Calculated properties

Q: What does LDA give for BN (P-6m2)?
A: The formation energy is -1.51 eV/atom.
When BN (P63/mmc) is measured, the formation enthalpy is -250.7 kJ/mol (powder, 298.15 K, fluorine bomb calorimetry).

Q: What does PBE give for NiRhCuAl (Pmm2) (remark: doubtful: it includes the strain energy of another functional's geometry)?
A: The formation energy is -0.25 eV/atom.